r²SCAN predicts that In4GaSb2As3 [Cm] (+0.5% biaxial strain in the (100) plane) has a cell parameter a of 22.70 Å, a length of lattice vector b of 4.409 Å, a c-axis length of 6.238 Å, a volumetric mass density of 5.513 g/cm3, a mean nearest-neighbour (NN) spacing of 2.617 Å and a d_min(Sb–first shell) of 2.662 Å.

r²SCAN gives Ni2CuSn [Pmmn] a cell parameter a of 4.296 Å, a length of lattice vector b of 5.441 Å, a c-axis length of 4.436 Å, a volumetric mass density of 9.598 g/cm3 and a mean nearest-neighbour (NN) spacing of 2.546 Å.

HSE predicts that B7As3Sb4 [R3] has a cell parameter a of 9.412 Å, a c-axis length of 8.718 Å, a volumetric mass density of 5.866 g/cm3, a mean nearest-neighbour (NN) spacing of 2.130 Å, a d_min(Sb–first shell) of 2.214 Å and a maximum first-shell Sb–neighbour separation r_max of 2.272 Å.

r²SCAN gives Sb2O2Se [Immm] (at 1 GPa) a cell parameter a of 3.823 Å, a length of lattice vector b of 4.118 Å, a c-axis length of 13.01 Å, a volumetric mass density of 5.746 g/cm3, a mean nearest-neighbour (NN) spacing of 2.365 Å and a d_min(Se–first shell) of 2.859 Å.

GGA-PBEsol predicts that Ag2HgSiS3Se [Cm] has a cell parameter a of 8.003 Å, a length of lattice vector b of 7.856 Å, a c-axis length of 6.940 Å, a volumetric mass density of 5.732 g/cm3, a mean nearest-neighbour (NN) spacing of 2.304 Å and a conventional unit cell angle β of 124.7 deg.

r²SCAN gives CuInSe2 (copper indium diselenide) [R-3m] a cell parameter a of 3.869 Å, a c-axis length of 18.74 Å, a volumetric mass density of 6.895 g/cm3, a mean nearest-neighbour (NN) spacing of 2.691 Å, a d_min(In–first shell) of 2.800 Å and a maximum first-shell In–neighbour separation r_max of 2.800 Å. Experimentally, CuInSe2 (chalcopyrite, I-42d) has a density of 5.77 g/cm³.

r²SCAN predicts that CdIn7 [Fm-3m] has a cell parameter a of 9.382 Å, a volumetric mass density of 7.369 g/cm3 and a mean nearest-neighbour (NN) spacing of 3.317 Å.

r²SCAN predicts that Ti5Pt [Cmmm] has a cell parameter a of 4.363 Å, a length of lattice vector b of 13.77 Å, a c-axis length of 3.281 Å, a volumetric mass density of 7.322 g/cm3, a mean nearest-neighbour (NN) spacing of 2.728 Å and a d_min(Ti–first shell) of 2.717 Å.

r²SCAN gives Zr3TiO8 [Pmm2] a cell parameter a of 3.552 Å, a length of lattice vector b of 7.106 Å, a c-axis length of 5.235 Å, a volumetric mass density of 5.649 g/cm3 and a mean nearest-neighbour (NN) spacing of 2.001 Å.

GGA-PBEsol gives RhCo2Ni9 [P4/mmm] a cell parameter a of 3.501 Å, a c-axis length of 10.47 Å, a volumetric mass density of 9.686 g/cm3 and a mean nearest-neighbour (NN) spacing of 2.446 Å.

r²SCAN gives CaCuO2 [P4/mmm] a cell parameter a of 3.834 Å, a c-axis length of 3.163 Å, a volumetric mass density of 4.845 g/cm3, a mean nearest-neighbour (NN) spacing of 2.059 Å, a d_min(Ca–first shell) of 2.485 Å and a maximum first-shell Ca–neighbour separation r_max of 2.485 Å. In experiments on it, a = 3.85, c = 3.16 Å (tetragonal).

r²SCAN predicts that Ir3Rh2 [I4/mmm] has a cell parameter a of 2.709 Å, a c-axis length of 19.20 Å, a volumetric mass density of 18.45 g/cm3 and a mean nearest-neighbour (NN) spacing of 2.700 Å.

r²SCAN gives rhodochrosite (manganese carbonate) a cell parameter a of 4.775 Å, a c-axis length of 15.51 Å, a volumetric mass density of 3.739 g/cm3, a mean nearest-neighbour (NN) spacing of 1.470 Å, a d_min(O–first shell) of 1.292 Å and a maximum first-shell O–neighbour separation r_max of 1.292 Å. Experimentally, it has a = 4.74 Å (rhodochrosite) and a density of 3.69 g/cm³ (rhodochrosite, natural mineral, typical average).

GGA-PBEsol predicts that Co6BGa2 [P-62m] (no spin) has a cell parameter a of 6.415 Å, a c-axis length of 2.626 Å, a volumetric mass density of 8.940 g/cm3 and a mean nearest-neighbour (NN) spacing of 2.228 Å.

r²SCAN predicts that SnPbSi4CGe5 [R3] has a cell parameter a of 6.738 Å, a c-axis length of 19.60 Å, a volumetric mass density of 5.260 g/cm3, a mean nearest-neighbour (NN) spacing of 2.262 Å, a d_min(Sn–first shell) of 2.342 Å and a maximum first-shell Sn–neighbour separation r_max of 2.576 Å.

r²SCAN predicts that HfZr3N4 [C2/m] (+0.75% uniaxial strain along [100]) has a cell parameter a of 10.80 Å, a length of lattice vector b of 3.220 Å, a c-axis length of 5.591 Å, a volumetric mass density of 8.815 g/cm3, a mean nearest-neighbour (NN) spacing of 2.258 Å and a d_min(N–first shell) of 2.235 Å.

rVV10 gives C5H5BrNO4Re [P-1] (at 2 GPa) a cell parameter a of 7.908 Å, a length of lattice vector b of 10.28 Å, a c-axis length of 10.67 Å, a volumetric mass density of 3.575 g/cm3, a mean nearest-neighbour (NN) spacing of 1.342 Å and a d_min(Br–first shell) of 1.898 Å.

r²SCAN predicts that In2GeSTe2 [P3m1] has a cell parameter a of 4.157 Å, a c-axis length of 10.97 Å, a volumetric mass density of 5.961 g/cm3 and a mean nearest-neighbour (NN) spacing of 2.878 Å.

r²SCAN predicts that Mg2In3MnS8 [R-3m] (at 0.5 GPa) has a cell parameter a of 7.566 Å, a c-axis length of 18.28 Å, a volumetric mass density of 3.872 g/cm3, a mean nearest-neighbour (NN) spacing of 2.482 Å, a d_min(S–first shell) of 2.430 Å and a maximum first-shell S–neighbour separation r_max of 2.619 Å.

r²SCAN gives In3Al2N2As3 [R3m] (+1.2% biaxial strain in the (0001) plane) a cell parameter a of 3.919 Å, a c-axis length of 47.36 Å, a volumetric mass density of 5.150 g/cm3, a mean nearest-neighbour (NN) spacing of 2.262 Å, a d_min(In–first shell) of 2.155 Å and a maximum first-shell In–neighbour separation r_max of 2.597 Å.

r²SCAN gives epsilon-Ag3Sn a cell parameter a of 4.819 Å, a length of lattice vector b of 6.045 Å, a c-axis length of 5.170 Å, a volumetric mass density of 9.754 g/cm3, a mean nearest-neighbour (NN) spacing of 2.952 Å and a d_min(Ag–first shell) of 2.947 Å. Experimentally, it has a = 2.99, c = 4.81 Å (on the paper's own axes) and a density of 9.83 g/cm³ (aged filings).

GGA-PBE gives Tb2Ni2Sn [P4/mbm] a cell parameter a of 7.384 Å and a c-axis length of 3.678 Å. Experiment gives Tb2Ni2Sn (P4/mbm) a = 7.326, c = 3.717 Å (single crystal, single-crystal X-ray diffraction).

r²SCAN predicts that Fe2CoPd3Ni2 [R3m] (at 3 GPa) has a cell parameter a of 2.634 Å, a c-axis length of 50.35 Å, a volumetric mass density of 9.999 g/cm3, a mean nearest-neighbour (NN) spacing of 2.520 Å, a d_min(Pd–first shell) of 2.606 Å and a maximum first-shell Pd–neighbour separation r_max of 2.826 Å.

r2SCAN+D3(BJ) predicts that C2H18ZnN2O12S2 [P-1] (at 1 GPa) has a cell parameter a of 6.733 Å, a length of lattice vector b of 6.860 Å, a c-axis length of 7.096 Å, a volumetric mass density of 2.188 g/cm3, a mean nearest-neighbour (NN) spacing of 1.173 Å and a ⟨d⟩ from the Zn site to its 6 NNs of 2.079 Å.